Calculated properties

At the r²SCAN level, ScAl2N3 in I-4m2 shows a Voigt–Reuss–Hill shear modulus of 76.97 GPa, a Young's modulus (Voigt–Reuss–Hill average) of 203.0 GPa, a C11 of 350.6 GPa, a C12 of 54.36 GPa and a C13 of 152.4 GPa.

According to GGA-PBEsol, AlGa₂Sb₃ in I4̄m2 has a Voigt–Reuss–Hill shear modulus of 30.38 GPa, a Young's modulus (Voigt–Reuss–Hill average) of 76.39 GPa, a C11 of 98.27 GPa, a C12 of 20.88 GPa and a C13 of 38.32 GPa.

According to PET-OMAD-S (machine-learned potential), LuY₂B₆ in R3̄m has a Voigt–Reuss–Hill shear modulus of 145.2 GPa, a Young's modulus (Voigt–Reuss–Hill average) of 337.4 GPa, a maximum zone-centre phonon frequency ω_max of the modelled cell of 666.5 cm⁻¹, a ΔE_mix vs. P6/mmm YB₂ and P6/mmm LuB₂ of 10.26 meV atom⁻¹, a ν_VRH of 0.162 and an aggregate compressional wave velocity VP of 7.323 km s⁻¹.

According to GGA-PBEsol, B3 AlAs (+1% [111] uniaxial strain) has a Voigt–Reuss–Hill shear modulus of 39.65 GPa, a Young's modulus (Voigt–Reuss–Hill average) of 100.1 GPa, an energy difference ΔE with respect to the unstrained lattice of 0.879 meV atom⁻¹, a stress along the uniaxial loading direction (positive for tension) of 1.236 GPa and a ν_VRH of 0.263. When unstrained AlAs (F-43m) is measured, the shear modulus is 42.4 GPa and the Young's modulus is 116 GPa. When unstrained AlAs (zincblende, F-43m) is measured, the Poisson's ratio is 0.3.

At the GGA-PBEsol level, B1 CaO shows a Voigt–Reuss–Hill shear modulus of 80.20 GPa, a Young's modulus (Voigt–Reuss–Hill average) of 195.5 GPa, a C11 of 228.9 GPa, a C12 of 59.23 GPa, a C44 of 77.25 GPa and a maximum zone-centre phonon frequency ω_max of the modelled cell of 386.1 cm⁻¹. When it is measured, the shear modulus is 80.59 GPa (300 K), the Young's modulus is 181 GPa (polycrystal, 273 K), the C11 is 226.2 GPa (298 K, quoted from Dragoo and Spain), the C12 is 57.7 GPa (lime, single crystal, 298 K) and the C44 is 81 GPa (single crystal, single-crystal ultrasonics).

According to PET-OMAD-S (machine-learned potential), HfTiCN in P4/mmm has a Voigt–Reuss–Hill shear modulus of 176.2 GPa, a Young's modulus (Voigt–Reuss–Hill average) of 429.1 GPa, a C11 of 500.4 GPa, a C12 of 188.7 GPa, a C13 of 94.57 GPa and a C33 of 527.7 GPa.